First-principles data

Within MACE-MPA-0 (machine-learned potential), hcp vanadium (remark: without LO-TO splitting) is found to have a highest Γ-point phonon frequency of 281 cm-1.

Within DFT-PBEsol, a 2D form of WReO6 (remark: doubtful) is found to have a work function of 6.72 eV.

When CuZn (Pm-3m) is measured, the C44 is 82.4 GPa (experiment) and the Poisson's ratio is 0.356 (298 K, adiabatic, Hill average of single-crystal elastic constants, ultrasonic). Within DFT (LDA), beta′-CuZn is found to have a C44 of 104.0 GPa and a νH of 0.383.

InBN2 (#156) (at p = 6 GPa) was studied in DFT-PBE, where its calculated minimum direct energy gap equals 0.804 eV.